| Formula | Space group | System | Theory | Remark | Result | experiment |
|---|---|---|---|---|---|---|
| zinc blende Si₀.₅Ge₀.₅ | F4̄3m | -1% biaxial strain in the (001) plane | PET-OMat-S (machine-learned potential) | - | volume 21.7 Å³ per atom | - |
| epsilon-titanium hydride | - | at 9 GPa | LDA | doubtful | mean Fermi velocity 2.938 10⁵ m/s | - |
| delafossite CuGaO2 | R-3m | +2.4% biaxial strain in the (0001) plane | PET-OMat-S (machine-learned potential) | - | volume 11.8 Å³ per atom | unstrained CuGaO2 (R-3m): volume = 11.32 Å³/atom (diffraction) |
| rock salt yttrium monoselenide | Fm3̄m | - | PET-OMAD-S (machine-learned potential) | - | volume 23.0 Å³ per atom | volume = 23.19 Å³/atom (diffraction) |
| Ca2Bi | I4/mmm | - | PBEsol | without LO-TO splitting | highest zone-center phonon 216 cm⁻¹ | - |
| delafossite silver indium oxide | - | at 5 GPa | PBEsol | - | lowest optical phonon at the zone centre (negative if imaginary) 81.36 cm⁻¹; mean lattice thermal conductivity at 300 K 21.28 W/(m K); lattice thermal conductivity across the c axis at 300 K 19.83 W/(m K); lattice thermal conductivity along the c axis at 300 K 24.19 W/(m K); mean lattice thermal conductivity at 300 K with a single isotope of each element 21.39 W/(m K) | - |
| gallium(III) sulfide | R3̄c | on the lattice of In2S3 | rSCAN | doubtful | density of states within about 0.2 eV of the Fermi level 0.017 states/eV per atom | - |
| TiAgIn₂ | P3m1 | - | r2SCAN | - | density 7.689 g/cm³; mean distance to the nearest neighbour 2.943 Å; lattice constant a 3.124 Å; lattice constant c 9.846 Å; mean distance from the In site to its 12 nearest neighbours 3.145 Å | - |
| In₂GaAs₃ | I4̄m2 | - | PET-OMAD-S (machine-learned potential) | - | formation energy -0.22 eV per atom | - |
| hexagonal tungsten carbide | - | - | r2SCAN | - | density of states within about 0.2 eV of the Fermi level 0.135 states/eV per atom | - |
| cubic cadmium fluoride | - | at 6 GPa | r2SCAN | - | hole mass (harmonic mean over directions) 2.895 m_e | - |
| boron nitride | F4̄3m | +2.4% uniaxial strain along [110] | GW (G0W0 from PBE) | - | theoretical smallest direct gap 10.59 eV | BN (hexagonal layered, P63/mmc): smallest direct gap = 6.36 eV (film, 300 K, photocurrent excitation spectroscopy) |
| Ca3CdO4 | Pm-3m | - | PBEsol | - | transverse speed of sound in a polycrystal 4.005 km/s; elastic Debye temperature 556.7 K | - |
| L12 PtCu₃ | - | at 12 GPa | r2SCAN | doubtful | density of states within about 0.2 eV of the Fermi level 0.427 states/eV per atom; mean Fermi velocity 5.569 10⁵ m/s | - |
| α-Sn | Fd-3m | +4.5% biaxial strain in the (001) plane, other dimensions held | LDA (VWN) | - | density of states within about 0.2 eV of the Fermi level 0.148 states/eV per atom | - |
| L12 trinickel silicide | - | at 6 GPa | PET-MAD-S 1.6 (machine-learned potential) | - | volume 10.1 Å³ per atom | - |